compound & space group & system & method & remark & result & experiment \\
\hline
Fe3Co2Ni & P4/mmm & - & PBE & - & electronic density of states near the Fermi level (within about 0.2 eV) 1.049 states/eV per atom; spin polarization around the Fermi energy -70.53 %; largest atomic spin magnetic moment 2.806 μ_B & - \\
diamond cubic Si & Fd-3m & - & r²SCAN & - & calculated direct gap Eg,dir 2.756 eV & smallest direct gap 3.4 eV (298 K, at Γ) \\
SnO2 (tin dioxide) & - & 2D form, +1% uniaxial strain in its plane, at right angles to a shortest lattice vector & vdW-DF2 & - & conduction-band effective mass 0.35 mₑ & - \\
Pb2CoZnS4 & P4/mmm & - & PBE+U & doubtful & largest atomic spin magnetic moment 1.297 μ_B & - \\
NiCo5Pd2 & P3m1 & -3% biaxial strain in the (0001) plane & r²SCAN & - & magnetic moment 1.26 μ_B/atom & - \\
tetragonal VIr & - & +1.5% biaxial strain in the (001) plane & PET-OMat-S (machine-learned potential) & - & cell volume per atom 14.1 A^3/atom & unstrained VIr (P4/mmm): volume 14.00 Å³/atom (diffraction) \\
Mg2AsBr & R3m & at 4 GPa & PBE & - & wavenumber of the lowest-lying optical phonon at the Brillouin zone centre (negative if imaginary) 48.48 cm-1 & - \\
ordered Hf0.5Zr0.5Se2 & - & 2D form, -2.4% uniaxial strain in its plane, at right angles to a shortest lattice vector & PBE & - & ionization potential (IP) 5.27 eV & - \\
Na6STeCl2 & C2 & - & HSE06@PBE & - & calculated band gap Eg 2.80 eV & - \\
ordered NbAs0.25P0.75 & C2 & +1% biaxial strain in the (001) plane & PBE & - & E(ε) − E(0) 3.874 meV per atom; average of the two in-plane principal stresses (tension taken as positive) 3.937 GPa & - \\
Cu2NF & P-4m2 & +3% biaxial strain in the (001) plane & PET-OMat-S (machine-learned potential) & - & E(ε) − E(0) 8.245 meV per atom; average of the two in-plane principal stresses (tension taken as positive) 3.609 GPa & - \\
cubic Laves phase YRh2 & - & - & r²SCAN & - & calculated band gap Eg 0.00 eV & - \\